| Compound | Space group | System | Functional | Result | expt. |
|---|---|---|---|---|---|
| antifluorite lithium sulfide | Fm-3m, no. 225 | - | vdW-DF3-opt2 | average volume per atom 15.1 A^3/atom | volume 15.62 Å³/atom (diffraction) |
| CsTaB2O6 | Pmn21 | - | r²SCAN | ion-clamped dielectric constant 3.21; frequency of the softest optical mode at the Brillouin-zone center 14 cm⁻¹; highest optical phonon frequency for q → 0 including the nonanalytic term 1533 cm⁻¹ | - |
| Y7C3OI6 | Pmma, no. 51 | - | r2SCAN+rVV10 | enthalpy of formation -1.49 eV/atom | - |
| K2Hf(BO3)2 | R-3m | - | r²SCAN | ion-clamped dielectric constant 2.96; frequency of the softest optical mode at the Brillouin-zone center 81 cm⁻¹; highest optical phonon frequency for q → 0 including the nonanalytic term 1401 cm⁻¹ | - |
| Ir2GaSi | Fm-3m | - | r²SCAN | enthalpy of formation -0.32 eV/atom | - |
| ScRu2Al | P4/mmm, no. 123 | - | r²SCAN | enthalpy of formation -0.63 eV/atom | - |
| ZnThTeO6 | P312, no. 149 | - | r²SCAN | mass density 7.30 g/cm^3; E_hull (compound itself excluded from the hull) -14 meV per atom; cohesive energy of the solid 5.22 eV/atom | - |
| K2HgSnSe4 | I-42m | start: r²SCAN | GW (G0W0@r2SCAN) | calculated Eg 2.87 eV | K2HgSnSe4 (tetragonal): band gap 2.01 eV |
| InSbSe | P3m1, no. 156 | - | r2SCAN+rVV10 | largest principal effective mass of holes 1.25 m_0; energy separation between the highest and second-highest valence bands at the VBM k-point 0.54 eV; smallest vertical gap to the next band up among states near the conduction band edge 1.31 eV; smallest energy separation to the next band among states near the valence band maximum 0.44 eV; average effective mass of the heavier carrier 0.14 m_0; contrast between the preferred directions of electrons and holes 2.0 | - |
| Ba2Bi2Te | Immm, no. 71 | - | r2SCAN+rVV10 | net spin moment 0.00 μB per atom | - |
| cesium tin chloride | R3c, no. 161 | - | r²SCAN | enthalpy of formation -1.65 eV/atom | - |
| RaAl4 | I4/mmm | - | phonons alone in r2SCAN, at 300 K | electron λ_mfp (300 K, r2SCAN) 12.0 nm | - |
| RaHgTeS | P63mc, no. 186 | - | r²SCAN | calculated Kane energy EP of the lowest direct interband transition 7.07 eV; calculated absorption onset relative to the band gap 0.14 eV | - |
| CsCu2Si | R-3m | - | r²SCAN | line resistivity at 8 nm linewidth and 300 K (square cross-section, r2SCAN) 27.0 micro-ohm cm | - |
| Ba2BiBr | R-3m, no. 166 | - | r2SCAN+rVV10 | me* 0.41 m_0 | - |
| Mn2PtAl | I4/mmm | - | r²SCAN | average volume per atom 14.7 A^3/atom | - |
| SnP2S6 | R3, no. 146 | - | r2SCAN+rVV10 | mass density 3.04 g/cm^3; E_hull (compound itself excluded from the hull) -48 meV per atom; cohesive energy of the solid 3.60 eV/atom | - |
| CsLaO2 | P63/mmc, no. 194 | - | QSGW with the vertex | quasiparticle band gap from QSGW including vertex corrections 5.83 eV; minimum direct band gap from QSGW with vertex corrections 5.86 eV | - |
| CaNi2Si | Pnma | - | r2SCAN, from the Fermi surface | directionally averaged Drude plasma energy 2.95 eV | - |
| Li3Be2GeSi | R3m, no. 160 | - | linear response in PBEsol | total EPC strength 0.59 | - |
| ScBrF2 | P4/mmm | - | r²SCAN | ion-clamped dielectric constant 2.93; min. optical phonon freq. 53 cm⁻¹; highest optical phonon frequency for q → 0 including the nonanalytic term 610 cm⁻¹; maximum refractive index n over all polarization directions 1.94; largest principal value of Z*(Sc) 5.07 e | - |
| BeAl2Se4 | Fd-3m, no. 227 | - | G0W0@r2SCAN (with r2SCAN's spin-orbit coupling added) | calculated min. direct gap (G0W0, incl. SOC) 2.73 eV; calculated offset of the smallest direct gap above the band gap in G0W0 with SOC 0.00 eV | - |
| PrPt2B2C | I4/mmm, no. 139 | - | r2SCAN+rVV10, from the Fermi surface | directionally averaged Drude plasma energy 5.12 eV | - |
| LiTlMoO4 | R3 | - | r²SCAN | enthalpy of formation -2.00 eV/atom | - |